DFT results

Compound  Symmetry  Case  Method  Remark  Result  observed
Pd5Ag2Cu2Sn3  Imm2, orthorhombic  uniaxially strained by -1.2% along [001]  PET-OMat-S (machine-learned potential)  -  E_strain 0.448 meV/atom; uniaxial tensile stress (negative in compression) -0.694 GPa  -
Ti2Se3Te  P-6m2, hexagonal  uniaxially strained by -1.2% along [0001]  r2SCAN+D3(BJ)  -  electronic density of states near the Fermi level (within about 0.4 eV) 0.546 states/eV per atom; E_strain 0.567 meV/atom; uniaxial tensile stress (negative in compression) -0.477 GPa  -
YSc4GaN6  P3m1, trigonal  -  PBEsol  without LO-TO splitting  highest phonon wavenumber at q = 0 (without LO–TO splitting) 637 cm-1  -
NbSi6C3Ge4  R3m, rhombohedral  -  PET-MAD-S 1.6 (machine-learned potential)  -  C44 40.78 GPa; ν_VRH 0.303; polycrystalline P-wave velocity 6.569 km s⁻¹; polycrystalline transverse sound velocity 3.490 km s⁻¹; Debye temperature ΘD from the average sound velocity 454.7 K  -
Mo3V2  P4/mmm  on the lattice of Mo3Cr2  r2SCAN  -  electronic density of states near the Fermi level (within about 0.2 eV) 0.601 states/eV per atom  -
VRuFe2  P4/mmm, tetragonal  -  MS1  doubtful  formation energy -0.1 eV per atom  -
Mg3CuZn2CdSi2  Amm2, orthorhombic  -  r2SCAN  -  D_calc 4.689 g cm⁻³; mean nearest-neighbor separation 2.599 Å; a 4.064 Å; cell length b 11.18 Å; lattice parameter c 6.792 Å; mean bond length between the Mg site and its 15 nearest neighbours 3.104 Å  -
In7Te10  R32, rhombohedral  under biaxial strain of +0.75% in the (0001) plane  r2SCAN  -  a 15.38 Å; lattice parameter c 19.15 Å; D_calc 5.280 g cm⁻³; mean nearest-neighbor separation 2.792 Å; minimum first-shell coordination distance d_min of Te 2.744 Å; longest Te bond length in the first coordination shell 2.875 Å  unstrained In7Te10 (R32): a = 14.873, c = 18.91 Å (diffraction)
Mn4Co8ZnIn3  Pm-3m, cubic  under biaxial strain of +1% in the (110) plane  PET-OMat-S (machine-learned potential)  -  E_strain 2.090 meV/atom; ⟨σ∥⟩ (tension positive) 2.568 GPa  -
Ti6In2N  P-3m1, trigonal  4.5 GPa  HSE06  -  calculated band gap 0.0 eV  -
Sn3S4Se2  -  sheet  PBEsol  -  valence band maximum below the vacuum level 6.2 eV  -
SiBiTe3  R-3, rhombohedral  -  B1WC  -  calculated direct gap Eg,dir 1.443 eV  band gap = 0.25 eV (infrared absorption edge)
Pb6SSeTe4  Cm, monoclinic  -  PBEsol  -  atomic volume 31 Å³ per atom  -
GdHgGa  P63/mmc  -  SevenNet-l3i5 (machine-learned potential)  -  GH 26.43 GPa; Young's modulus (Voigt–Reuss–Hill average) 69.96 GPa; C11 124.0 GPa; C12 74.91 GPa; C13 40.54 GPa; C33 73.26 GPa  -
crystalline borazine (BNH2)  -  0.5 GPa  HSE06+D3(BJ)  -  calculated band gap 6.3 eV  -
AuSn  Cmmm, orthorhombic  -  PBEsol  -  formation energy -0.1 eV per atom  AuSn (P63/mmc): formation enthalpy = -30.5 kJ/mol (at 273 K, by metal solution calorimetry)
CSe2  P-3m1, trigonal  -  LDA  -  electronic density of states near the Fermi level (within about 0.4 eV) 0.549 states/eV per atom  -
Mg5SSe4  Immm  -  TASK  -  harmonic mean of the directional hole effective masses 0.632 m0  -
Cd3Pb3Se2Te4  Cm, monoclinic  -  r2SCAN0  -  calculated band gap 2.4 eV  -
SnSi4C  P3m1, trigonal  under biaxial strain of -2% in the (0001) plane  r2SCAN+rVV10  -  electronic density of states near the Fermi level (within about 0.4 eV) 0.219 states/eV per atom; ⟨σ∥⟩ (tension positive) -3.093 GPa  -
C14H4Se12  P-1  -  MS0  doubtful: it includes the strain energy of another functional's geometry  formation energy 0.5 eV per atom  -
NpAu2Si2  I4/mmm, tetragonal  -  MACE-MPA-0 (machine-learned potential)  -  formation energy -0.2 eV per atom  -
TaMoN2  Pmma, orthorhombic  -  TM  -  atomic volume 10 Å³ per atom  -
K2MgCoH6  P-3m1, trigonal  -  AM05  -  electronic density of states near the Fermi level (within about 0.2 eV) 0.298 states/eV per atom  -
Pd5Zn  C2/m  -  PBEsol  -  frequency of the lowest Γ-point optical mode (negative values denote imaginary frequencies) 97.85 cm-1  -
ReWTe4  P-3m1, trigonal  -  HSE06  -  calculated band gap 0.0 eV  -
Li6UO6  R-3m, rhombohedral  -  r2SCAN  without LO-TO splitting  highest phonon wavenumber at q = 0 (without LO–TO splitting) 719 cm-1  -
ZnAl2SnO6  R3, rhombohedral  R3 ordered phase, 77% dissimilar pairs  HSE06  -  formation energy -2.4 eV per atom  -
cubic perovskite AgTaO3  -  fixed KTaO3 cell  mTASK  -  harmonic mean of the directional hole effective masses 1.624 m0  -
Zr2RuGe2  P4/mbm, tetragonal  -  PET-OMat-S (machine-learned potential)  -  frequency of the lowest Γ-point optical mode (negative values denote imaginary frequencies) 86.49 cm-1  -
Ni2AgCu5  C2/m, monoclinic  under biaxial strain of +1% in the (010) plane  PBEsol  -  atomic volume 12 Å³ per atom  -
CaCo2Sn7  I4/mmm, tetragonal  -  HSE06  -  electronic density of states near the Fermi level (within about 0.2 eV) 0.299 states/eV per atom  -